Computed values

HSEsol run on Sr₂Cr₃As₂O₂ (space group I4̄m2) finished: density of states within about 0.2 eV of the Fermi energy = 0.228 states/eV per atom, spin polarization near the Fermi level = 15.94 %, max. atomic spin moment ms = 3.616 Bohr magnetons; vs experiment: Sr2Cr3As2O2 (I4/mmm): ordered moment 2.68 μB (for Cr, neutron powder diffraction)
PET-OMat-S (machine-learned potential) run on Ag2GeS2Se (space group Cmc21) finished: volume = 24 Å³ per atom
PET-OMat-S (machine-learned potential) run on Ag₂ZnGeS₂Te₂ (space group Fmm2) finished: formation energy = -0.2 eV atom⁻¹
DFT-HSE06 run on Fr2KInH2F4 (space group I4/mmm) (remark: without LO-TO splitting) finished: maximum zone-center phonon frequency (no LO-TO splitting) = 1664 1/cm
MGGAC run on ScWN₃ (space group P2₁/m) (remark: doubtful) finished: directionally averaged hole effective mass (harmonic mean) = 2.056 m₀
DFT-HSE06 run on tetragonal Ag₂CdI₄ (space group I4̄2m) finished: unit cell dimension a = 6.612 Å, unit cell dimension c = 12.79 Å, density ρ = 4.965 g/cc, average nearest-neighbour interatomic distance = 2.832 Å
PET-OMAD-S (machine-learned potential) run on Zr₃Cd₃Cu₂ (space group P6̄2m) (remark: doubtful: it relaxed to a cell whose proportions differ from the given one's by over 8%) finished: formation energy = -0.2 eV atom⁻¹
DFT-HSE06 run on MoPd₄ (space group I4/m), +1% biaxial strain parallel to (001) (remark: without LO-TO splitting) finished: maximum zone-center phonon frequency (no LO-TO splitting) = 216 1/cm
DFT-r2SCAN run on Cd7ZnSe8 (space group P3m1) finished: CBM effective mass = 0.10 m₀
DFT-PBEsol run on CaLaZn₃In (space group P3m1) finished: density of states within about 0.2 eV of the Fermi energy = 0.804 states/eV per atom, arithmetic mean of the Voigt and Reuss shear moduli = 26.05 GPa, Young's modulus (Voigt–Reuss–Hill average) = 66.37 GPa, C11 = 97.76 GPa, C12 = 28.69 GPa, C13 = 37.03 GPa
DFT-HSE06 run on L10 MnPd (space group P4/mmm), +2% uniaxial strain along [001] finished: density of states within about 0.4 eV of the Fermi energy = 0.242 states/eV per atom, largest normal-mode wavenumber at the simulation cell's Brillouin-zone center = 209.4 1/cm, max. atomic spin moment ms = 4.521 Bohr magnetons, strain-induced change in total energy = 1.939 meV/atom, uniaxial stress σ (positive in tension) = 1.894 GPa; vs experiment: unstrained MnPd (CuAuI type, P4/mmm): ordered moment 4.4 μB (for Mn, 298 K, neutron diffraction)
r²SCAN+rVV10 run on ZrVSe₂Te₂ (space group P3m1) finished: formation energy = -0.9 eV atom⁻¹
r²SCAN+SOC run on Fe₃Al (space group Fm3̄m), +3.6% biaxial strain parallel to (111) finished: density of states within about 0.2 eV of the Fermi energy = 0.720 states/eV per atom, max. atomic spin moment ms = 2.674 Bohr magnetons, maximum on-site orbital magnetic moment (absolute value) = 0.070 Bohr magnetons; vs experiment: unstrained Fe3Al (Fm-3m): ordered moment 1.46 μB (for Fe, Fe II site, average)
r²SCAN+rVV10 run on Nb₂PdSi₂ (space group Immm), under uniaxial strain of -0.75% in the [100] direction finished: density of states within about 0.2 eV of the Fermi energy = 0.307 states/eV per atom, strain-induced change in total energy = 0.655 meV/atom, uniaxial stress σ (positive in tension) = -1.781 GPa
HSE12s run on ordered Si₀.₅Sn₀.₂₅Ge₀.₂₅ (space group Fmm2) finished: volume = 25 Å³ per atom
DFT-PBEsol run on Al₆P₂AsSb₃ (space group P3m1), +1.5% biaxial strain parallel to (112̄0) (remark: without LO-TO splitting) finished: maximum zone-center phonon frequency (no LO-TO splitting) = 418 1/cm
r²SCAN+rVV10 run on ordered Sn₀.₃Ge₀.₆Si₀.₁ (space group R3m) finished: density of states within about 0.2 eV of the Fermi energy = 0.032 states/eV per atom
DFT-PBEsol run on ZnAs (space group Pbca), under uniaxial strain of -0.8% in the [010] direction (remark: without LO-TO splitting) finished: maximum zone-center phonon frequency (no LO-TO splitting) = 253 1/cm
PET-MAD-S 1.6+D3(BJ) (machine-learned potential) run on B₄P₃Sb (space group Amm2) finished: volume = 13 Å³ per atom
HISS run on Na2SnGeI6 (space group R3) finished: C33 = 9.57 GPa, C44 = 5.07 GPa, isotropic Poisson ratio (VRH) = 0.269, polycrystalline longitudinal sound velocity = 1.700 km/s, isotropic aggregate VS = 0.956 km/s, θD from elastic constants = 91.69 K
DFT-HSE06 run on In₃Ga₂As₂Bi₃ (space group R3m) finished: volume = 32 Å³ per atom
DFT (LDA) run on CoSi2 (space group I4/mcm) finished: volume = 12 Å³ per atom; vs experiment: CoSi2 (Fm-3m): volume 12.87 Å³/atom (diffraction)
DFT-PBEsol run on ScNiF6 (space group R-3), at 1.5 GPa finished: magnetic moment = 0.1 μB per atom
DFT-PBEsol run on TiNbAl (space group P6₃/mmc) finished: ρ(300 K) = 27 uOhm cm